Calculated properties

Compound, Symmetry, Case, measured, Method, Remark, Result
(110) half-Heusler titanium cobalt antimonide surface, F-43m, 8.3 Å film, -, PBE, -, calculated band-gap energy 0.25 eV
NbCrAlC, P-6m2, -, -, PBEsol, -, cell volume per atom 12.6 Å3/atom
(100) CrMnB8 surface, C2/m, 5.4 Å film, -, r2SCAN+rVV10, -, DOS within ~0.2 eV of EF 0.225 states/eV per atom; spin polarization P close to the Fermi level -45.34 %; largest on-site spin moment 2.762 Bohr magnetons
IrTe2 (iridium ditelluride), C2/m, "(001) surface plane, 8.8 Å film", "bulk IrTe2 (C2/m): band gap = 0 eV (a metal, no gap)", PBEsol, -, calculated band-gap energy 0.00 eV
PbSn2O3, P21/m, "nanosheet, 1 layer", -, rev-vdW-DF2, -, mean nearest-neighbor separation 2.214 angstrom; thickness between the outermost atoms 2.491 angstrom; unit-cell parameter a 4.057 angstrom; lattice constant b 11.03 angstrom
Ta3HfNbC5, Cm, -, -, PBEsol, -, formation energy from the elements -0.23 eV/atom
MgAlB4, Immm, -, -, PBEsol, -, DOS within ~0.4 eV of EF 0.141 states/eV per atom
LiAg2, P-3m1, "(0001) surface, 6.8 Å film", -, rSCAN, -, work function φ 4.24 eV
LaTiTaO6, P312, -, -, optB86b-vdW, doubtful: it includes the strain energy of another functional's geometry, formation energy from the elements -3.41 eV/atom
rock-salt cadmium monoxide, -, -, volume = 12.95 Å³/atom (diffraction), r2SCAN, -, cell volume per atom 13.2 Å3/atom
Sr2HfTiO6, I4/m, -, -, r2SCAN, -, formation energy from the elements -3.61 eV/atom
ScAlN2, P4/mmm, -, -, PET-OMAD-S+D3(BJ) (machine-learned potential), -, cell volume per atom 9.7 Å3/atom
θ-Al2O3, C2/m, "(001) surface, 10.9 Å film", -, LDA, -, mean nearest-neighbor separation 1.754 angstrom; film thickness (nucleus to nucleus) 9.840 angstrom; shortest interatomic distance 1.696 angstrom
ordered Sn0.5Ge0.5O2, Cmmm, -, -, PBE, -, unit-cell parameter a 6.526 angstrom; lattice constant b 6.642 angstrom; c 3.082 angstrom
MgSnAs2, R3m, -, -, PET-OMAD-S (machine-learned potential), -, cell volume per atom 27.6 Å3/atom
In4BrClI2, Cm, -, -, LDA (VWN), -, calculated band-gap energy 0.94 eV